Computed values

tetragonal TiRuOsO6 (titanium ruthenium osmium oxide) (P4_2nm) by r2SCAN+U => mean atomic volume 10.7 A^3/atom
triclinic CoGeS4 (P1) by r2SCAN+rVV10 => mean atomic volume 18.5 A^3/atom
hexagonal Ca2FeCuAs2 (calcium iron copper arsenide) (P-6m2) by r²SCAN => mean atomic volume 20.4 A^3/atom
cubic YInN2 (yttrium indium nitride) (Fd-3m) by r²SCAN => mean atomic volume 13.6 A^3/atom
monoclinic Ga2IrO5 (gallium iridium oxide) (P2/m) by r2SCAN+rVV10 => mean atomic volume 11.1 A^3/atom
monoclinic NbO2F (Cc) by r²SCAN => mean atomic volume 17.2 A^3/atom
monoclinic ZnGa2HfS6 (zinc gallium hafnium sulfide) (C2/m) by r2SCAN+rVV10 => mean atomic volume 21.6 A^3/atom
monoclinic VN2O7 (P2_1/c) by r2SCAN+U+rVV10 => mean atomic volume 13.2 A^3/atom
ZrTa2C2 (R-3m), no spin by r²SCAN => mean atomic volume 13.5 A^3/atom
RaSnWO6 (Pnma) by r²SCAN => mean atomic volume 14.2 A^3/atom
Fe2AlGe (I4/mmm) by r²SCAN => mean atomic volume 12.5 A^3/atom
V2CuSn (P4mm) by r²SCAN => mean atomic volume 15.3 A^3/atom
Mg4(BH4)(BO3)2F (C2/c) by r2SCAN+rVV10 => mean atomic volume 13.5 A^3/atom
ScIn3O3 (C2/m) by r²SCAN => mean atomic volume 18.8 A^3/atom
monoclinic Mg5SiP2 (C2/c) by r²SCAN => mean atomic volume 21.7 A^3/atom
Sc2O3 (R-3c) by HSE06 => mean atomic volume 11.6 A^3/atom; vs experimental value: Sc2O3 (Ia-3): volume 11.89 Å³/atom (296 K, diffraction)
tetragonal WMo2O7 (tungsten molybdenum oxide) (P4/mbm) by r2SCAN+rVV10 => mean atomic volume 12.3 A^3/atom
monoclinic MoPdAg2 intermetallic (P2_1/m) by r²SCAN => mean atomic volume 16.3 A^3/atom
tetragonal AgAu4Zn2Al intermetallic (P4/mmm) by r2SCAN+rVV10 => mean atomic volume 16.0 A^3/atom
triclinic Ag2Cu2O2(SeO3) (P-1) by r2SCAN+rVV10 => mean atomic volume 13.1 A^3/atom
monoclinic BaCaTiF7 (barium calcium titanium fluoride) (P2_1/c) by r2SCAN+U => mean atomic volume 14.5 A^3/atom
monoclinic BaRh2SiS6 (Cc) by r²SCAN => mean atomic volume 23.1 A^3/atom
YCrNbO7 (P21/c) by r2SCAN+rVV10 => mean atomic volume 13.0 A^3/atom
tetragonal Li3PO4 (I-42m) by r²SCAN => mean atomic volume 9.6 A^3/atom; vs experimental value: Li3PO4 (Pnma): volume 9.85 Å³/atom (diffraction)
triclinic Ga5RuO4 (gallium ruthenium oxide) (P1) by r²SCAN => mean atomic volume 11.6 A^3/atom
rhombohedral Bi3ScIr4O14 (bismuth scandium iridium oxide) (R-3m) by r²SCAN => mean atomic volume 12.1 A^3/atom
orthorhombic SrZnTe2 (strontium zinc telluride) (Pmn2_1) by r²SCAN => mean atomic volume 33.3 A^3/atom
RhZn3As3 (P1) by r2SCAN+rVV10 => mean atomic volume 18.1 A^3/atom
orthorhombic Ti5MoAl2 intermetallic (Amm2) by r²SCAN => mean atomic volume 16.3 A^3/atom
tetragonal CoBr2 (cobalt bromide) (I-42d) by r2SCAN+rVV10 => mean atomic volume 27.9 A^3/atom
BaSrZrO4 (C2/m) by r²SCAN => mean atomic volume 16.2 A^3/atom
Cs6Pb3SnTe (P63mc) by r2SCAN+rVV10 => mean atomic volume 51.0 A^3/atom